Computed values

In the lab, bulk CdSnO3 (ilmenite, R-3) shows a band gap of 3.07 eV. We ran PBE0 on the (11-20) surface plane of ilmenite CdSnO₃ (thickness t = 8.2 Å) and found that its computed lowest direct bandgap is 3.393 eV.
We ran PBE on the (11-20) surface plane of In1 N3 Sc1 Y1 [P3m1, No. 156] (thickness t = 8.4 Å) and found that its computed lowest direct bandgap is 0.749 eV.
When the (11-20) surface plane of Al2 N1 P1 [P3m1, No. 156] (thickness t = 6.9 Å) is calculated with HSE06, the computed lowest direct bandgap is 2.420 eV.
We ran HSE06@PBE on the (110) surface of KNaSe [F-43m] (10.3 Å film) and found that its computed lowest direct bandgap is 2.812 eV.
When a sheet of SnSb2Te4 [R-3m] (1 layer) is calculated with HSE03, the computed lowest direct bandgap is 0.999 eV.
We ran LDA on the (100) surface plane of As1 Ga1 In1 P1 [Pmn2₁, No. 31] (thickness t = 8.3 Å) and found that its computed lowest direct bandgap is 1.138 eV.
When Hf1 S1 Se1 [P2/m, No. 10] is calculated with HSE06@PBE, the computed lowest direct bandgap is 1.466 eV.
Experimentally, bulk Ge1 Se2 (P21/c) has a band gap of 2.5 eV (crystalline). We ran PBE0@PBE on the (010) surface plane of Ge1 Se2 [Fdd2, No. 43] (thickness t = 21.3 Å) and found that its computed lowest direct bandgap is 3.083 eV.
Measurements on bulk HfSe2 (1T, P-3m1) find a smallest direct gap of 2.02 eV (reflectivity). We ran r2SCAN+rVV10 on a nanosheet of 1T-HfSe₂ [P-3m1, No. 164] (layer count 4) and found that its computed lowest direct bandgap is 1.758 eV.
When the (010) surface plane of As5 Ga6 P1 [Cm, No. 8] (thickness t = 12.1 Å) is calculated with HSE06@PBE, the computed lowest direct bandgap is 1.647 eV.
In experiments on bulk O2 Sn1 (P42/mnm), the band gap is 3.5 eV (approximate). We ran HSE06@PBE on the (0001) surface plane of O2 Sn1 [P3₁21, No. 152] (thickness t = 6.3 Å) and found that its computed lowest direct bandgap is 2.941 eV.
Experimentally, bulk Al1 As1 (zincblende, F-43m) has a smallest direct gap of 3.1 eV (low temperature). We ran HSE06+D3(BJ) on the (110) surface plane of Al1 As1 (thickness t = 10.1 Å) and found that its computed lowest direct bandgap is 1.939 eV.